Calculated properties

| Crystal | Space group | System | expt. | Method | Remark | Result |
|---|---|---|---|---|---|---|
| LaPdSn | P6<sub>3</sub>/mmc, #194 | - | - | HSE06 hybrid DFT | - | volume 25.0 Å³ per atom |
| LaY<sub>2</sub>ZrO | P4/mmm, #123 | - | - | DFT-LDA | - | volume 22.0 Å³ per atom |
| AgZn<sub>2</sub>BO<sub>4</sub> | I-42m, #121 | - | - | DFT (PBEsol) | - | hole mass (harmonic mean over directions) 1.425 m_e; shear modulus (Hill average) 44.86 GPa; Young's modulus (Hill average) 123.2 GPa; elastic constant C11 233.6 GPa; elastic constant C12 161.8 GPa |
| NaBi<sub>2</sub>TaO<sub>6</sub> | R3, #146 | - | - | SevenNet-l3i5 (machine-learned potential) | - | elastic constant C44 26.61 GPa; Poisson's ratio (Hill average) 0.315; longitudinal speed of sound in a polycrystal 3.494 km/s; transverse speed of sound in a polycrystal 1.815 km/s; elastic Debye temperature 245.2 K |
| B2 MnPd | Pm-3m, #221 | (110) in-plane biaxial strain of +2% | - | HSE06 hybrid DFT | not the ground state | net magnetic moment 2.43 μB per atom |
| BiIn2LaTe6 | Cm | - | - | rVV10 | - | volume 35.8 Å³ per atom |
| Ga<sub>3</sub>NP<sub>2</sub> | P6<sub>3</sub>mc, #186 | - | - | DFT (PBEsol) | - | volume 17.1 Å³ per atom |
| B<sub>3</sub>N<sub>2</sub>P | I-4m2, #119 | - | - | PET-OMat-S (machine-learned potential) | - | bulk modulus 255 GPa |
| KRbCrH<sub>5</sub> | Pmmm, #47 | - | - | HISS | not the ground state | computed band gap 3.94 eV |
| Y<sub>2</sub>Sc<sub>2</sub>InN<sub>5</sub> | Immm, #71 | - | - | DFT (PBEsol) | doubtful | mean electronic relative permittivity 10.60; long-wavelength refractive index (mean over directions) 3.255 |
| ordered GeSe<sub>0.5</sub>Te<sub>0.5</sub> | R3m, #160 | - | - | rVV10 | - | hole mass (harmonic mean over directions) 0.314 m_e; shear modulus (Hill average) 11.51 GPa; Young's modulus (Hill average) 30.63 GPa; elastic constant C11 65.47 GPa; elastic constant C12 27.46 GPa |
| CaIn2PbIBr5 | P1 | - | - | DFT (PBEsol) | - | bulk modulus 19 GPa |
| TaWMo4 | P-3m1 | - | - | PET-OMat-S (machine-learned potential) | - | volume 16.2 Å³ per atom |
| Au<sub>2</sub>AlBSe<sub>4</sub> | I-4, #82 | - | - | r2SCAN meta-GGA | - | lowest optical phonon at the zone centre (negative if imaginary) -28.11 cm⁻¹ |
| Zr<sub>2</sub>TiPt<sub>3</sub>GeSi<sub>2</sub> | Imm2, #44 | - | - | SevenNet-l3i5 (machine-learned potential) | - | volume 18.9 Å³ per atom |
| MgZn<sub>2</sub>O<sub>3</sub> | P3m1, #156 | (0001) in-plane biaxial strain of +4.5% | MgZn2O3 (alloy, P63mc): band gap = 3.99 eV (film, optical transmission) | HSE06 hybrid DFT | - | computed band gap 2.80 eV |
| Mg3MoP4 | Pmn21 | +1% uniaxial strain along [100], other dimensions held | - | HSE06 hybrid DFT | - | mean distance to the nearest neighbour 2.377 Å; shortest distance from Mg to its first shell of neighbours 2.544 Å; longest distance from Mg to its first shell of neighbours 2.602 Å |
| ZnS | P6<sub>3</sub>mc, #186 | at a pressure of 10 GPa | ZnS (phase not stated) at ambient pressure: band gap = 3.6 eV (300 K) | r²SCAN+D3(BJ) | - | computed band gap 3.19 eV |
| SnBr<sub>2</sub> | C2/m, #12 | uniaxially strained by +0.75% along [100] | - | DFT-LDA | - | volume 29.3 Å³ per atom |
| HfPd2Mg | P63/mmc | - | - | DFT (PBEsol) | - | density of states within about 0.2 eV of the Fermi level 0.594 states/eV per atom; shear modulus (Hill average) 42.05 GPa; Young's modulus (Hill average) 114.5 GPa; elastic constant C11 195.4 GPa; elastic constant C12 100.4 GPa; elastic constant C13 104.4 GPa |
| BaHgF<sub>4</sub> | P4/mmm, #123 | - | - | r²SCAN+D3(BJ) | - | onset of strong absorption (10 per μm) 4.371 eV; reflectance at 589 nm 6.690 %; refractive index at 589 nm 1.698; extinction coefficient at 589 nm 0.000; refractive index at 193 nm 1.741; extinction coefficient at 193 nm 0.438 |
| ordered Ta<sub>0.25</sub>Nb<sub>0.75</sub>W<sub>0.5</sub>Mo<sub>0.5</sub> | I4mm, #107 | - | - | HSE06 hybrid DFT | - | bulk modulus 247 GPa |
| Ba2Y2O5 | C2/m | - | - | HSE06 hybrid DFT | - | computed band gap 4.38 eV |
| tetrarooseveltite (BiAsO<sub>4</sub>) | - | - | refractive index = 2.2 (β, at 589 nm, only one index listed) | HSE06+BSE | - | refractive index at 589 nm with excitons 2.362 |